DFT results

Within PBEsol, tetragonal CuFe₂Pd₃ (#123) (with the lattice vectors of Fe₂Pd₃Au) is found to have a density of states within about 0.2 eV of the Fermi level of 0.693 states/eV per atom, a spin polarisation near the Fermi level of -50.55 % and a largest spin moment on one atom of 3.059 μB.
tetragonal CuYZr₂ (#99) was studied in HSE06, where its volume equals 22.7 Å³ per atom.
Within HSE06, rhombohedral C₃Mo₂Nb₃Ti (#146) is found to have a density of states within about 0.2 eV of the Fermi level of 0.350 states/eV per atom.
Within PBEsol, triclinic Al₃GdLa₂Te₆ (#1) is found to have a longitudinal speed of sound in a polycrystal of 3.995 km/s, a transverse speed of sound in a polycrystal of 2.361 km/s and an elastic Debye temperature of 258.4 K.
tetragonal Cu₃V₂Zn (#123) was studied in r2SCAN+rVV10, where its density of states within about 0.2 eV of the Fermi level equals 0.823 states/eV per atom.
Within HISS, tetragonal ordered Hg₀.₅Zn₀.₅Te (#122) (3 GPa) is found to have a theoretical smallest direct gap of 1.586 eV.
rhombohedral ordered KCl₀.₅Br₀.₅ (#166) was studied in PBEsol, where its volume equals 32.8 Å³ per atom.
Within SevenNet-0 (machine-learned potential), orthorhombic NbNiTi (#46) is found to have a bulk modulus of 178 GPa.
Experimentally, unstrained Fe3Sn (P63/mmc) has a saturation moment per atom of 1.7 μB (single crystal, 2 K, SQUID magnetometry). D019 Fe3Sn (P63/mmc) (+2.4% biaxial strain in the (0001) plane) was studied in PBEsol, where its net moment equals 1.69 μB per atom.
rhombohedral KLaSeTe (#160) was studied in r2SCAN (remark: without LO-TO splitting), where its top optical phonon equals 159 cm⁻¹.
Within GFN1-xTB (tight binding), Sn3Ge4C (P3m1) (remark: without LO-TO splitting) is found to have a top optical phonon of 672 cm⁻¹.
Mo2RhIr (Pmmm) was studied in PET-OMAD-S (machine-learned potential), where its shear modulus (Hill average) equals 153.6 GPa, its Young's modulus (Hill average) equals 388.7 GPa, its Poisson's ratio (Hill average) equals 0.266, its longitudinal speed of sound in a polycrystal equals 5.854 km/s, its transverse speed of sound in a polycrystal equals 3.307 km/s and its elastic Debye temperature equals 450.1 K.
Within HSE06, Y2In2GaN5 (R-3m) is found to have a theoretical band gap of 2.34 eV.
Within SevenNet-l3i5 (machine-learned potential), orthorhombic IrNi₅ (#65) ((010)-plane biaxial strain: -2.25%, cell clamped out of plane) is found to have an energy relative to the unstrained cell of 19.62 meV/atom and a mean in-plane stress, positive in tension of -12.96 GPa.
Within HISS, Hf3Te2Se (R32) is found to have a lowest optical phonon at the zone centre (negative if imaginary) of 98.80 cm⁻¹.
hexagonal C₃CrMoW (#174) was studied in PBEsol, where its energy of formation equals -0.14 eV per atom.